Simulation summary

Formula; Space group; System; Method; Result; experiment
trigonal InGaAlAs3; P3m1; -0.75% uniaxial deformation along [11-20]; GGA-PBE; "cell parameter a 4.162 Å; lattice parameter c 10.24 Å; crystal density 4.741 g/cm^3; average distance from each atom to its closest neighbor 2.511 Å; minimum distance from Al to its nearest neighbors 2.468 Å; longest Al–X distance (X = first-shell neighbor) 2.524 Å"; -
ZrTi3Mo4Si8; C2; -; GGA-PBEsol; "cell parameter a 5.912 Å; b lattice parameter 10.25 Å; lattice parameter c 8.434 Å; crystal density 5.851 g/cm^3; average distance from each atom to its closest neighbor 2.563 Å; interaxial angle β in the conventional cell 110.5 degrees"; -
tetragonal LaCoNi8In2; P4/mbm; -; GGA-PBE; "cell parameter a 8.324 Å; lattice parameter c 4.863 Å"; -
orthorhombic K2Au2I3Cl3; Fmm2; -; GGA-PBE; "cell parameter a 11.42 Å; b lattice parameter 11.50 Å; lattice parameter c 11.63 Å; crystal density 4.173 g/cm^3; average distance from each atom to its closest neighbor 2.673 Å"; -
portlandite (CaH2O2); -; +4.5% (0001) biaxial strain; PBE+D3(BJ); "cell parameter a 3.749 Å; lattice parameter c 4.640 Å; crystal density 2.178 g/cm^3; average distance from each atom to its closest neighbor 1.264 Å; out-of-plane strain ε⊥ for the (0001) orientation -2.451 %"; "unstrained CaH2O2 (CdI2 type (C6), P-3m1): a = 3.59, c = 4.93 Å; unstrained CaH2O2 (portlandite (CdI2 type), P-3m1): density 2.2415 g/cm³ (299 K, X-ray density)"
hexagonal Mo3ReS8; P-6m2; -1% (0001) biaxial strain; PBE+D3(BJ); "cell parameter a 3.114 Å; lattice parameter c 24.11 Å; crystal density 5.990 g/cm^3; average distance from each atom to its closest neighbor 2.394 Å; minimum distance from S to its nearest neighbors 2.392 Å; longest S–X distance (X = first-shell neighbor) 2.399 Å"; -
FeCo2; P-3m1; -; GGA-PBEsol; "cell parameter a 2.464 Å; lattice parameter c 6.073 Å; crystal density 9.037 g/cm^3; average distance from each atom to its closest neighbor 2.444 Å"; -
cassiterite (SnO2); -; +3% uniaxial deformation along [001]; GGA-PBEsol; "cell parameter a 4.722 Å; lattice parameter c 3.313 Å; crystal density 6.776 g/cm^3; average distance from each atom to its closest neighbor 2.051 Å; minimum distance from O to its nearest neighbors 2.051 Å; longest O–X distance (X = first-shell neighbor) 2.098 Å"; "unstrained SnO2 (P42/mnm): a = 4.74, c = 3.187 Å (powder, room-temperature XRD); unstrained SnO2 (tetragonal, P42/mnm): density 7 g/cm³"